{"formula": "CsCl-type CsBr", "sg": "Pm-3m", "expt.": "a = 4.29 Å (cubic CsCl type, quoted experimental value)", "xc": "r2SCAN+D3", "length of lattice vector a [angstrom]": 4.285}
{"formula": "pyrite-type platinum diarsenide", "expt.": "a = 5.97 Å (cP12)", "xc": "r2SCAN-L", "length of lattice vector a [angstrom]": 6.059}